Computed values

r²SCAN gives ScAl3N4 (R3m) (-0.75% biaxial strain in the (11-20) plane) (remark: doubtful) a m_e* of 1.22 m_0.

WC gives orthorhombic tridymite (SiO2) (C222_1) (+2% uniaxial strain along [100], other dimensions held) a theoretical E_g^dir of 6.082 eV. In experiments on unstrained SiO2 (P42/mnm), the optical gap is 8.75 eV (single crystal, 290 K, optical absorption threshold).

r²SCAN predicts that Cr2Mn (C2/m) (-3% biaxial strain in the (010) plane) has a V/N of 11 Å^3/atom.

PBEsol predicts that Ga4PAsSb2 (Amm2) has a formation energy from the elements of -0.2 eV atom⁻¹.

rVV10 predicts that Fe7Co (Pmmm) (on the lattice of Fe7Pt) has a density of states N(E) averaged over approximately E_F ± 0.2 eV of 0.808 states/eV per atom, a spin polarisation in the vicinity of the Fermi level of 16.85 %, a largest on-site spin moment of 2.657 μB, a MAE per atom (> 0 for easy axis) of -0.002 meV per atom, a magnetocrystalline anisotropy energy density (positive for an easy axis) of -0.029 MJ/m³ and an orbital moment of the most magnetic element of 0.064 μB.

PBEsol predicts that CoRh2Se4 (C2/m) (+5.4% shear strain between [001] and [010]) has a net magnetization of 0.1 μB/atom.

B1WC predicts that MgCd3SeTe3 (R3m) has a theoretical E_g^dir of 1.673 eV.

PBEsol gives MnWB (P4/mbm) a compression modulus of 305 GPa.